ordered Sn₀.₃₇₅Si₀.₆₂₅ (R3m, no. 160), In_Sn center (site 1 of 3), substitution level 1/12 / SevenNet-0 (machine-learned potential) / energy of substitution: 0.30 eV
SrCuP (P6₃/mmc, no. 194), S_P center, substitution level 1/8 / DFT (PBE) (remark: doubtful) / mean density of states in a window of roughly ±0.4 eV centred on E_F: 0.225 states/eV per atom
W₆Re (P1̄, no. 2), Mo_Re center, substitution level 1/4 / DFT (PBEsol) / cell length a: 2.730 Å / b-axis lattice constant: 4.446 Å / unit-cell parameter c: 9.293 Å / mean distance between the dopant and its 8 nearest neighbours: 2.718 Å / change in average atomic volume: 0.193 %
ZrSeTe (P3m1), sheet, 1 layer / DFT-LDA / energy of cleavage: 0.26 J/m^2
Al₂BAs₃ (P3m1, no. 156) / HSE06 hybrid DFT / theoretical widest gap in the density of states around E_F: 1.183 eV / theoretical highest occupied to lowest unoccupied eigenvalue gap: 1.183 eV
ordered Sn₀.₂₅Si₀.₂₅Ge₀.₅ (P4̄m2, no. 115) / DFT (PBE) / density: 4.720 g cm⁻³ / average distance from each atom to its closest neighbor: 2.516 Å / Sn–neighbour distance averaged over the 4 closest atoms: 2.643 Å / Si–neighbour distance averaged over the 4 closest atoms: 2.473 Å
ordered GaP₀.₅As₀.₅(112̄0) surface (P3m1, no. 156), t_film = 7.8 Å / HSE06@PBE / theoretical smallest valence-to-conduction band gap at the same k-point: 2.447 eV [experiment: GaP0.5As0.5 (alloy, F-43m): smallest direct gap 2.04 eV (polycrystal, 1e+17 carriers per cm³, 300 K, electroreflectance)]
MnNiTe₂ (R3̄m, no. 166) / PET-OMat-S (machine-learned potential) / Voigt–Reuss–Hill shear modulus: 27.02 GPa / VRH Young's modulus: 69.56 GPa / second-order elastic constant C11: 92.39 GPa / second-order elastic constant C12: 29.42 GPa / second-order elastic constant C13: 44.09 GPa / second-order elastic constant C33: 70.53 GPa
Zr₃GeO₈ (Cmmm, no. 65), Cl_O center (site 2 of 3), substitution level 1/16 / DFT (PBE) / theoretical widest gap in the density of states around E_F: 2.361 eV / theoretical highest occupied to lowest unoccupied eigenvalue gap: 0.000 eV
fluorite-type cobalt disilicide / PET-OMat-S (machine-learned potential) / compression modulus: 178 GPa [experiment: CoSi2 (Fm-3m): bulk modulus 158 GPa (298 K, 660 A film on Si(100), from fitted C11 and C12, Brillouin scattering)]
Si₃Ge₂Sn(100) surface (Imm2, no. 44), H-capped slab of thickness 8.0 Å / DFT-LDA / IP: 4.47 eV
PtS₂ (platinum disulfide) (P3̄m1, no. 164), 2D slab, 2L / HSE06 hybrid DFT / IP: 5.97 eV
TiS (titanium monosulfide) (P6₃/mmc, no. 194), (101̄0) surface, t_film = 8.5 Å / PBE+rVV10L / vacuum work function: 3.97 eV
zinc-blende Sn₀.₅Ge₀.₅ / DFT-LDA / compression modulus: 56 GPa
LuNi₂B₂C (lutetium nickel borocarbide) (I4/mmm, no. 139), (100) surface, t_film = 6.9 Å / DFT (PBE) / average distance from each atom to its closest neighbor: 1.827 Å / film thickness measured between the outermost atomic centers: 5.420 Å / min. internuclear distance: 1.456 Å
GaAl₅As₃P₃ (Pmm2, no. 25) / PET-OMat-S (machine-learned potential) / mean atomic volume: 22.2 A^3/atom
SrRuO₃ (SRO) (Cmcm, no. 63) / DFT (PBE) / mean density of states in a window of roughly ±0.4 eV centred on E_F: 0.664 states/eV per atom
PtNi₂Al₃(100) surface (Cmmm, no. 65), t_film = 6.2 Å / DFT (PBEsol) / surface formation energy: 1.60 J/m^2
BePdF6 (R-3), (11-20) surface, 7.2 Å film / DFT (PBE) (remark: doubtful: the gap is so narrow that the bands may be crossed or inverted) / theoretical band gap E_g: 0.03 eV
orthorhombic thallium fluoride (Pbcm, no. 57), 2D slab, 3L / DFT-LDA / IP: 5.93 eV
Zn₃P₂S₈ (P4̄n2, no. 118), Ga_Zn center (site 2 of 2), substitution level 1/6 / DFT (PBEsol) (remark: doubtful) / net spin magnetisation per cell: 0.083 Bohr magnetons / max. atomic spin moment m_s: 0.028 Bohr magnetons
β-molybdenum disilicide, neutral Vac_Si center, Si-rich case, periodic cell with 27 atoms / DFT (PBE) / E_form: 1.68 eV
HgSnSe₃ (P3m1, no. 156), 2D slab, 2L / PBE+D3(BJ) / energy of cleavage: 0.41 J/m^2
ordered GaTe₀.₅Se₀.₅ (P3m1, no. 156), 2D slab, 1-layer / PBE+D3(BJ) / average distance from each atom to its closest neighbor: 2.514 Å / distance between the outermost atomic planes: 4.908 Å / cell length a: 3.930 Å
ordered AlSb₀.₈₇₅As₀.₁₂₅ (Fmm2, no. 42) / DFT (PBEsol) / mean atomic volume: 28.5 A^3/atom
CuNbO₃(112̄0) surface (R3̄c, no. 167), t_film = 5.1 Å / DFT (PBEsol) / theoretical smallest valence-to-conduction band gap at the same k-point: 1.747 eV [experiment: bulk CuNbO3 (C2/m): smallest direct gap 2.09 eV (powder, diffuse reflectance)]
CsO₃Cl(100) surface (Pmn2₁, no. 31), t_film = 6.6 Å / HSE06@PBE / theoretical smallest valence-to-conduction band gap at the same k-point: 6.717 eV
MoWSi2O8 (Immm) / DFT (PBEsol) / density: 6.863 g cm⁻³ / average distance from each atom to its closest neighbor: 1.814 Å / cell length a: 5.376 Å / b-axis lattice constant: 6.357 Å / unit-cell parameter c: 6.569 Å / Mo–neighbour distance averaged over the 6 closest atoms: 2.025 Å
Zr₃C (P6₃22, no. 182) / MACE-MPA-0 (machine-learned potential) / compression modulus: 112 GPa
GaAlNAs (P3m1, no. 156), neutral Ga_Al center, 36 atoms per supercell, pure elements as reference / PET-OMAD-S (machine-learned potential) / E_form: 0.62 eV
Na2LiCo3O6 (C2/m), (100) surface, 6.3 Å film / LDA+U / IP: 4.10 eV
TaNb2C3 (I4/mmm), (001) surface, 20.2 Å film / DFT (PBE) / average distance from each atom to its closest neighbor: 2.197 Å / film thickness measured between the outermost atomic centers: 17.99 Å / min. internuclear distance: 2.086 Å